Calculated properties

MgHg3S3Se [Pm], +1% biaxial strain in the (001) plane by SevenNet-0 (machine-learned potential) → V/N 27.2 Å³/atom
trigonal SnHfSe4 [P-3m1] by DFT-LDA → V/N 24.3 Å³/atom
Mg3Ni3MnO8 [R-3m] by PBE+U → V/N 10.0 Å³/atom
rhombohedral FeNi3 [R-3m], biaxially strained by +1.5% in the (0001) plane by PET-OMat-S (machine-learned potential) → V/N 11.2 Å³/atom; vs measured: unstrained FeNi3 (Pm-3m): volume 11.14 Å³/atom (diffraction)
tetragonal In2TeSe [P4/mmm], external pressure of 6 GPa by MACE-MPA-0 (machine-learned potential) → V/N 22.6 Å³/atom
rhombohedral GeBi2S2Te2 [R3m] by DFT-LDA → V/N 26.3 Å³/atom
rock-salt TaC [Fm-3m], +0.75% uniaxial strain along [111] by PET-OMAD-S (machine-learned potential) → V/N 11.0 Å³/atom; vs measured: unstrained TaC (Fm-3m): volume 11.04 Å³/atom (diffraction)
monoclinic W3TaS2Se6 [Pm], uniaxial [001] strain of -1.5% by PBE+D3(BJ) → V/N 19.2 Å³/atom